DFT results

Crystal; Space group; System; Functional; Remark; Result; expt.
hexagonal KCuO; P6₃/mmc, hexagonal; -; SevenNet-0 (machine-learned potential); -; lowest Γ-point phonon frequency excluding acoustic modes (imaginary reported as negative) -34.04 cm-1; -
hexagonal GaAl₂N₃; P6₃mc, hexagonal; +3.6% shear strain between [1-100] and [0001]; GLLB-SC; -; computed min. direct gap 4.710 eV; GaAl2N3 (alloy, P63mc): band gap = 4.87 eV (film, optical transmittance and reflectance)
hexagonal silicon carbide; P6₃/mmc, hexagonal; -; r²SCAN; -; "DOS near EF (about ±0.2 eV) 0.076 states/eV per atom; relative energy vs. the P63mc polymorph 860.8 meV atom⁻¹"; -
trigonal TaSi₂C₃; P3m1, trigonal; -; SevenNet-l3i5 (machine-learned potential); without LO-TO splitting; highest optical phonon frequency at Γ 828 cm-1; -
rhombohedral Mg₂TiSnO₆; R3, rhombohedral; -; GGA-PBEsol; -; V/N 10.8 Å³/atom; -
orthorhombic CdMg₃Sn₂O₈; Imm2, orthorhombic; +1.5% shear strain between [010] and [100]; GGA-PBEsol; -; computed min. direct gap 2.039 eV; -
monoclinic HfSnS₄; P2₁/m, monoclinic; -; WC; doubtful: it includes the strain energy of another functional's geometry; E_form -0.97 eV atom⁻¹; -
tetragonal CsAuI3; I4/mmm; -; GGA-PBE; without LO-TO splitting; highest optical phonon frequency at Γ 187 cm-1; -
aragonite-type lead carbonate; -; -; r2SCAN+rVV10; -; hole effective mass (harmonic mean over directions) 1.497 m₀; -
monoclinic Ti₂PtNiSi₄; Pm, monoclinic; -1% biaxial strain in the (001) plane; LDA; -; V/N 14.0 Å³/atom; -
orthorhombic CdZnF₄; Cmmm, orthorhombic; -3% uniaxial strain along [100]; HSE06@PBE; -; computed min. direct gap 5.350 eV; -
Hf3TiN4; P21/m; +2.4% biaxial strain in the (100) plane; GGA-PBEsol; -; "DOS near EF (about ±0.4 eV) 0.332 states/eV per atom; strain-induced change in total energy 20.44 meV atom⁻¹; ⟨σ∥⟩ (tension positive) 12.32 GPa"; -
wurtzite cadmium sulfide; P6₃mc, hexagonal; -1% biaxial strain in the (10-10) plane; vdW-DF-cx; -; computed band gap 1.25 eV; unstrained CdS (wurtzite, P63mc): band gap = 2.41 eV (300 K)
monoclinic W₄S₅Se₃; Cm, monoclinic; Cm order with 25% unlike pairs; LDA; doubtful: it includes the strain energy of another functional's geometry; energy measured from that of the Cm ordering with an unlike-pair fraction of 35% -0.988 meV atom⁻¹; -
MgCdTe2; P4/mmm; -1.5% uniaxial strain along [001]; r²SCAN; -; V/N 27.2 Å³/atom; -
CrFeBr6; -; sheet, +1.6% biaxial strain in its plane; GGA-PBEsol; not the ground state; IP 6.36 eV; -
monoclinic GeSiCSn; Cm, monoclinic; -1.5% biaxial strain in the (001) plane; GGA-PBE; -; "DOS near EF (about ±0.2 eV) 0.088 states/eV per atom; strain-induced change in total energy 4.391 meV atom⁻¹; ⟨σ∥⟩ (tension positive) -2.487 GPa"; -
rhombohedral MoNiGe₄; R-3m, rhombohedral; -; LAK; -; DOS near EF (about ±0.2 eV) 0.352 states/eV per atom; -
rhombohedral Y₃Pd₄; R-3, rhombohedral; -; r²SCAN; -; V/N 20.6 Å³/atom; -
rhombohedral MgSnAs₂; R3m, rhombohedral; +0.75% uniaxial strain along [11-20]; GGA-PBEsol; -; V/N 27.6 Å³/atom; -
CsCl-type cobalt monosilicide; Pm-3m, cubic; -; GGA-PBE; -; V/N 10.8 Å³/atom; -
orthorhombic Ga₃AlAs₄; Amm2, orthorhombic; -; PET-OMat-S+D3(BJ) (machine-learned potential); -; ΔE relative to the Pmm2 configuration -0.182 meV atom⁻¹; -
rhombohedral AlInGa₂S₆; R3, rhombohedral; -1.5% uniaxial strain along [11-20]; SevenNet-l3i5+D3(BJ) (machine-learned potential); -; V/N 18.9 Å³/atom; -
cubic Mn₃Ni; Pm-3m, cubic; -; r²SCAN; doubtful; E_form 0.40 eV atom⁻¹; -